At the DFT-LDA level, AlBiSe (P2$_1$/m) shows a volume of 28.2 Å³/atom.
At the r2SCAN+rVV10 level, Ti$_2$CoNi$_2$Si$_4$ (P-3m1) shows a volume of 13.7 Å³/atom.
According to PET-OMAD-S (machine-learned potential), ordered La$_2$S$_{0.5}$Se$_{2.5}$ (Immm) has a volume of 30.8 Å³/atom.
At the DFT (PBEsol) level, ZnPb$_3$S$_3$Se (R3m) shows a volume of 23.6 Å³/atom.
According to rVV10, SiBr$_4$ (C2/c) (under an applied pressure of 8 GPa) has a volume of 24.2 Å³/atom. In the lab, SiBr4 (P21/c) at ambient pressure shows a volume of 33.91 Å³/atom (147 K, diffraction).
At the DFT (PBEsol) level, In2SSe2 (Cc) shows a volume of 27.9 Å³/atom.
At the hybrid DFT (HSE06) level, GeSiC (I41md) shows a volume of 14.0 Å³/atom.
According to PET-OMat-S (machine-learned potential), CoRu$_2$Ni (P4/mmm) has a volume of 12.3 Å³/atom.
At the r2SCAN+D3(BJ)-ATM level, GeSeTe (Immm) (under an applied pressure of 1.5 GPa) shows a volume of 28.8 Å³/atom.
At the PET-OMat-S (machine-learned potential) level, ordered MoIn$_{0.5}$Ga$_{0.5}$O$_4$ (Imm2) shows a volume of 11.7 Å³/atom.
At the PET-OMat-S (machine-learned potential) level, ordered MnIr$_2$Ga$_{0.5}$Al$_{0.5}$ (P4/mmm) shows a volume of 13.9 Å³/atom.
At the DFT (r2SCAN) level, Ag$_2$CdSiS$_4$ (I-42m) shows a volume of 22.3 Å³/atom.
At the r2SCAN+D3(BJ) level, La$_2$Sc$_4$P$_2$S (Cm) shows a volume of 22.6 Å³/atom.
According to r2SCAN+D3(BJ), CuF$_3$ (C2/m) has a volume of 11.9 Å³/atom.
At the DFT (r2SCAN) level, sigma-Ta$_2$Al (biaxial ε$_∥$ = -1.2%, (001) plane) shows a volume of 16.7 Å³/atom.
At the DFT (r2SCAN) level, TiMoCo (P3m1) shows a volume of 14.5 Å³/atom.
At the r2SCAN+D3(BJ) level, AuFeClBr$_3$ (P1) shows a volume of 29.8 Å³/atom.
According to PET-MAD-S 1.6 (machine-learned potential), PdZrF6 (R-3) (at 4.5 GPa) has a volume of 13.1 Å³/atom.
According to DFT (PBEsol), V$_6$CrGe (R-3) has a volume of 12.9 Å³/atom.
According to hybrid DFT (HSE06), Ca$_2$SbH (P4/nmm) has a volume of 23.0 Å³/atom.
According to hybrid DFT (HSE06), ordered Mg$_{0.5}$Zn$_{0.5}$S$_{0.5}$Se$_{0.5}$ (P6$_3$mc) has a volume of 22.9 Å³/atom.
At the DFT (r2SCAN) level, YCuF$_6$ (R-3m) shows a volume of 10.9 Å³/atom.
According to HSE06+D3(BJ), C$_{16}$Cl$_8$N$_2$ (P-1) has a volume of 16.1 Å³/atom.
At the hybrid DFT (HSE06) level, Co$_3$Pt$_2$Al$_3$ (R-3m) shows a volume of 13.9 Å³/atom.